| crystal | space group | observed | theory | calculated E_g [eV] |
|---|---|---|---|---|
| AuSb₂O₆ | P2₁/c | - | hybrid DFT (HSE06) | 0.29 |
| Hf₄Co₄Ge₇ | I4/mmm | - | hybrid DFT (HSE06) | 0.00 |
| NaCeRhH6 | F-43m | - | DFT (r2SCAN) | 0.00 |
| Sr₂CuGaO₃S | P4/nmm | band gap = 2.43 eV (powder, diffuse reflectance) | hybrid DFT (HSE06) | 2.06 |
| La₂Pt₄Ge₃Bi | P4̄m2 | - | DFT (r2SCAN) | 0.00 |
| CsAuI₄O₁₂ | P1̄ | CsAuI4O12 (C2): band gap = 2.6 eV | hybrid DFT (HSE06) | 3.42 |
| Eu₆UO₁₂ | R3̄ | - | DFT (r2SCAN) | 0.30 |
| Ag2AlGeS4 | I-4 | - | hybrid DFT (HSE06) | 0.61 |